Calculated properties

Crystal  Symmetry  Case  Theory  Result  lab value
Sc4CoAg3  P4/mmm  -  PBEsol  volume 18 Å³/atom  -
K2SnSeTe  P2_1/m  -  PET-OMAD-S (machine-learned potential)  volume 38 Å³/atom  -
wurtzite-kesterite copper zinc silicon sulfide  -  biaxially strained by -4.5% in the (001) plane  CAM-B3LYP  calculated smallest direct gap 5.950 eV  unstrained Cu2ZnSiS4 (wurtz-stannite, Pmn21): smallest direct gap = 3.32 eV (300 K)
Ni7Sn  P-6m2  -1.2% biaxial strain in the (0001) plane  r2SCAN  net moment 0.4 μB/atom  -
Pt2AgNiSi4 (platinum silver nickel silicide)  Pm  -  MACE-MPA-0 (machine-learned potential)  volume 15 Å³/atom  -
Lu2In2SeS5  Cm  -  rev-vdW-DF2  energy of formation -1.3 eV/atom  -
dry ice (carbon dioxide)  -  -  rev-vdW-DF2  volume 14 Å³/atom  volume = 14.82 Å³/atom (150 K, diffraction)
U-Pt-Au compound UPt4Au  F-43m  -  MS1  net moment 0.3 μB/atom  -